Calculations on Rb₂PtI₆ (rubidium hexaiodoplatinate) in Fm-3m (start: r²SCAN) with G0W0@r2SCAN yield a minimum direct gap from r²SCAN-based G₀W₀ of 1.75 eV and a r2SCAN-based G0W0 direct–fundamental gap difference of 0.00 eV. Measurements on it find a band gap of 1.33 eV (powder).
Calculations on the (100) surface of LiBaSF in P4/nmm with DFT-r2SCAN yield an ionization energy calculated with the slab's functional of 4.83 eV and a χ (same functional as the slab calculation) of 0.76 eV.